Ag8GeS6 in Pna21 | HSE06 hybrid DFT | formation energy: -0.24 eV per atom; vs lab value: formation enthalpy = -287.9 kJ/mol (powder, 298 K, EMF with Ag4RbI5 solid electrolyte)
Hg2CdS3 in Cmc21, #36 | r2SCAN+rVV10 | formation energy: -0.39 eV per atom
BaAgSn3 in I4mm, #107 | r2SCAN+rVV10 | formation energy: -0.47 eV per atom
ordered Ta1.5Nb0.5Ru in Cmmm, #65 | r2SCAN meta-GGA | formation energy: -0.36 eV per atom
Sr2Au3Bi in Fmmm, #69 | r2SCAN meta-GGA | formation energy: -0.79 eV per atom
NaInSe2 in R-3m | r2SCAN+rVV10 | formation energy: -1.01 eV per atom
Bi4MgTe7 in P-3m1 | r2SCAN+rVV10 | formation energy: -0.39 eV per atom
Li2InAlS4 in I-4, #82 | r2SCAN+rVV10 | formation energy: -1.30 eV per atom
N2SeS2O2 in C2/c | r2SCAN+rVV10 | formation energy: -0.11 eV per atom
AgCd7Sn8Sb8As8 in P1, #1 | r2SCAN+rVV10 | formation energy: -0.08 eV per atom
CsYZnTe3 in Cmcm, #63 | r2SCAN+rVV10 | formation energy: -1.31 eV per atom
FeGaO4 in P21/c | r2SCAN meta-GGA | formation energy: -1.49 eV per atom
SmAuCd in P-62m | r2SCAN meta-GGA | formation energy: -0.74 eV per atom
KZr4Te8 in R-3m, #166 | r2SCAN+rVV10 | formation energy: -1.09 eV per atom
SrBiVO5 in P-1 | r2SCAN+U | formation energy: -2.49 eV per atom
AlB2-type calcium disilicide | r2SCAN meta-GGA | formation energy: -0.34 eV per atom; vs lab value: CaSi2 (C12, R-3m): formation enthalpy = -151 kJ/mol (298 K)